Simulation summary

According to r²SCAN+D3(BJ), Bi4Sb2Se3 (#164) (remark: without LO-TO splitting) has a highest phonon wavenumber at q = 0 (without LO–TO splitting) of 158 cm^-1.
At the DFT-PBEsol level, Zn2AlNO2 (#36) (remark: without LO-TO splitting) shows a highest phonon wavenumber at q = 0 (without LO–TO splitting) of 763 cm^-1.
At the DFT-PBEsol level, Be4IrIn (#216) (remark: without LO-TO splitting) shows a highest phonon wavenumber at q = 0 (without LO–TO splitting) of 670 cm^-1.
According to DFT-PBEsol, BaSbO3 (R-3) (remark: without LO-TO splitting) has a highest phonon wavenumber at q = 0 (without LO–TO splitting) of 568 cm^-1. In experiments on BaSbO3 (breathing-distorted cubic perovskite, Fm-3m), the highest zone-centre phonon is 672 cm⁻¹ (powder, Raman scattering).